Simulation summary

crystal; space group; system; theory; remark; result; observed
FHMg; No. 31; -; DFT-HSE06; -; computed Eg 6.04 eV; -
FeV2; No. 139; -; DFT-PBEsol; -; atomic volume 11.8 Å³ per atom; -
AlMn2Si; No. 139; ferromagnetic order; DFT-PBEsol; -; atomic volume 11.9 Å³ per atom; -
Nb3MoN4; P-6m2; +1.5% biaxial strain in the (0001) plane, other dimensions held; rev-vdW-DF2; -; "N(E) within ~0.2 eV of EF 0.311 states/eV per atom; strain energy 11.21 meV per atom; mean biaxial stress (tension positive) 11.28 GPa"; -
Ga4Al3N3Sb4; R3m; -; DFT-PBEsol; -; formation energy per atom 0.06 eV per atom; -
S3Se3Sn2Ti; No. 146; -1% [11-20] uniaxial strain; HSE06+D3; -; "computed direct band gap 1.274 eV; strain energy 0.830 meV per atom; uniaxial normal stress (compression negative) -0.995 GPa"; -
Cr2TaNbC4; P2/m; -; DFT-HSE06; -; atomic volume 10.2 Å³ per atom; -
C4H12F4O2Te2Ge2; No. 2; P = 4.5 GPa; LC-ωPBE; -; computed direct band gap 9.432 eV; -
FePt3; No. 123; -; rSCAN; not the ground state; atomic volume 14.6 Å³ per atom; FePt3 (Pm-3m): volume = 14.42 Å³/atom (diffraction)
rocksalt niobium carbide; -; -1.6% equibiaxial strain in (110); DFT-HSE06; -; computed Eg 0.00 eV; unstrained NbC (NaCl type, Fm-3m): band gap = 0 eV (a metal, no gap)
Ag3Co5Ir2; No. 156; -; DFT-PBEsol; -; formation energy per atom 0.23 eV per atom; -
Cu3Mg3Sb4; No. 215; -; r2SCAN+D3(BJ); doubtful: it includes the strain energy of another functional's geometry; formation energy per atom -0.03 eV per atom; -
B4CrW3; No. 44; +1.5% [100] uniaxial strain; DFT-PBEsol; -; atomic volume 9.9 Å³ per atom; -
γ-selenium dioxide; -; under +3.6% shear between [001] and [100]; MACE-MPA-0+D3(BJ) (machine-learned potential); -; "strain energy 0.485 meV per atom; tangential stress 0.317 GPa"; -
CLa2Mn2Si2; No. 12; -; PET-OMat-S (machine-learned potential); -; incompressibility 95 GPa; -
AlFeRu2; No. 225; +1.6% equibiaxial strain in (110); HISS; not the ground state; computed Eg 0.00 eV; -